Calculated properties

Task: estimate the DFT-HSE06 result for monoclinic Mg2HF3 in C2/m, No. 12.
Answer: calculated energy gap 6.07 eV

Task: estimate the DFT-r2SCAN result for BaZnRuO5 in P-1.
Answer: calculated energy gap 0.00 eV

Q: What does r2SCAN0 give for RbBeF3 in Pm-3m?
A: The calculated energy gap is 11.26 eV.

Task: estimate the DFT-HSE06 result for K2NiBr6 in P-3m1.
Answer: calculated energy gap 0.96 eV

Task: estimate the DFT-HSE06 result for rhombohedral Rb2Hg(SeO3)2 in R-3m, No. 166.
Answer: calculated energy gap 3.69 eV

Task: estimate the DFT-PBE result for hexagonal YNi2Al3 in P6/mmm, No. 191 (no spin).
Answer: calculated energy gap 0.00 eV

Q: What does DFT-HSE06 give for triclinic Cu5Fe3Cr2S10 in P1, No. 1?
A: The calculated energy gap is 1.54 eV.

Task: estimate the DFT-HSE06 result for trigonal NaAgI2 in P3m1, No. 156.
Answer: calculated energy gap 3.16 eV

Task: estimate the DFT-PBE result for cubic AlB4O6N in F-43m, No. 216.
Answer: calculated energy gap 6.69 eV

Q: What does DFT-r2SCAN give for orthorhombic LiCrSe2 in Pnnm, No. 58?
A: The calculated energy gap is 0.00 eV.

Q: What does DFT-PBE give for monoclinic LiBeH3 in C2/c, No. 15?
A: The calculated energy gap is 4.39 eV.

Q: What does DFT-HSE06 give for orthorhombic Na2Se in Pnma, No. 62?
A: The calculated energy gap is 2.66 eV.

Q: What does DFT-HSE06 give for trigonal Cs3KZnSe3 in P31c, No. 159?
A: The calculated energy gap is 2.97 eV.

Task: estimate the DFT-HSE06 result for monoclinic AlSbO2F4 in P21/c, No. 14.
Answer: calculated energy gap 4.28 eV

Task: estimate the r2SCAN+D4 result for hexagonal LiClO4·3H2O in P63mc, No. 186.
Answer: calculated energy gap 6.40 eV

Task: estimate the DFT-HSE06 result for tetragonal Nd5AgSe8 in I-4, No. 82 (remark: 4f levels left out).
Answer: calculated energy gap 2.14 eV

Task: estimate the HSEsol result for cubic Ba2PtHfO6 in Fm-3m, No. 225.
Answer: calculated energy gap 3.63 eV

Task: estimate the DFT-r2SCAN result for tetragonal K2SrP4O12 in I-4, No. 82.
Answer: calculated energy gap 6.55 eV

Task: estimate the DFT-HSE06 result for LuOF in P21/m.
Answer: calculated energy gap 6.30 eV

Q: What does HSEsol give for orthorhombic ZnAl2Se4 in Amm2, No. 38?
A: The calculated energy gap is 1.99 eV.
In experiments on ZnAl2Se4 (I-4), the band gap is 3.52 eV (13 K, optical energy gap).

Task: estimate the an optimally tuned hybrid with spin-orbit coupling result for SrLaNI2 in C2/m.
Answer: calculated energy gap 3.30 eV

Task: estimate the DFT-r2SCAN result for rhombohedral Gd2Y3P4 in R-3m, No. 166.
Answer: calculated energy gap 0.00 eV

Q: What does DFT-r2SCAN give for orthorhombic Nb6SiB in Amm2, No. 38?
A: The calculated energy gap is 0.00 eV.

Task: estimate the DFT-HSE06 result for monoclinic LuAc2ScO6 in P21/c, No. 14.
Answer: calculated energy gap 6.09 eV

Task: estimate the DFT-r2SCAN result for cubic Sr2VReO6 in Fm-3m, No. 225.
Answer: calculated energy gap 0.00 eV

Q: What does DFT-r2SCAN give for NaLa2Ir in P4/mmm (no spin)?
A: The calculated energy gap is 0.00 eV.

Q: What does HSE06+D3 give for orthorhombic NOF in Pnma, No. 62?
A: The calculated energy gap is 5.34 eV.

Q: What does r2SCANh give for monoclinic YBS3 in P21, No. 4?
A: The calculated energy gap is 3.09 eV.

Q: What does DFT-HSE06 give for monoclinic Sc4Sn3S12 in P2/m, No. 10?
A: The calculated energy gap is 1.79 eV.

Task: estimate the DFT-HSE06 result for TlIn3S5 in C2/m.
Answer: calculated energy gap 2.54 eV

Q: What does DFT-HSE06 give for monoclinic Cs2SF6 in Pc, No. 7?
A: The calculated energy gap is 6.59 eV.

Task: estimate the DFT-HSE06 result for orthorhombic GeTa2O6 in Pmn21, No. 31.
Answer: calculated energy gap 2.40 eV